First-principles data

Crystal  Space group  System  measured  Functional  Remark  Result
Cu3Nb2O8  P-1  -  ordered moment 0.69 μB (triclinic, polar helicoidal magnetic phase, powder, for Cu, 1.6 K)  HSE06  not the ground state  largest spin moment on one atom 0.761 μB
La3LuO6  P3m1  under 10 GPa  -  r²SCAN-L  -  computed smallest direct gap 4.104 eV
Ag2CoSn  P6_3/mmc  -  -  MACE-MPA-0 (machine-learned potential)  -  formation energy 0.2 eV/atom
O6PdPt2Rh3  C2/m  -  -  PBEsol  -  bulk modulus 221 GPa